Computed values

RbSc(SeO3)2 in P6_3mc, no. 186; PBE; calculated E_g (direct) 4.17 eV; vs observed: optical gap = 4.9 eV (298 K, UV-vis diffuse reflectance)
forsterite (Mg2SiO4) in Pnma; PBE; a-axis lattice constant 10.324 Å; b-axis lattice constant 6.046 Å; c lattice constant 4.800 Å; vs observed: a = 10.19, b = 5.978, c = 4.753 Å (diffraction, on the paper's own axes)
Tl2TeI6 in P2_1/c, no. 14; r2SCAN; a-axis lattice constant 7.861 Å; b-axis lattice constant 8.545 Å; c lattice constant 13.727 Å; angle between the a and c axes 124.23 degrees; vs observed: a = 7.765, b = 8.174, c = 13.756 Å (X-ray powder diffraction, on the paper's own axes)
AuGa2 in Fm-3m; BEEF-vdW; elastic tensor component C33 63.1 GPa; elastic tensor component C44 18.2 GPa; elastic tensor component C66 18.2 GPa
pyrite-type nickel diselenide in Pa-3, no. 205; HSEsol; spin magnetic moment of Ni 1.41 μ_B
USi3 (uranium trisilicide) in Pm-3m, no. 221; PET-OMATPES (a learned potential that was trained on r2SCAN), at its own relaxed structure and not DFT's; formation energy per atom -0.28 eV/atom; vs observed: formation enthalpy = -31.6 kcal/mol (298 K)
galena (lead sulfide); PBE+D3; elastic tensor component C33 145 GPa; elastic tensor component C44 19.3 GPa; elastic tensor component C66 19.3 GPa; vs observed: C44 = 25 GPa (galena, single crystal, 298 K)
defect chalcopyrite HgGa2Se4 in I-4; B3LYP; a-axis lattice constant 5.947 Å; c lattice constant 11.101 Å; vs observed: a = 5.715, c = 10.78 Å (defect chalcopyrite, 298 K)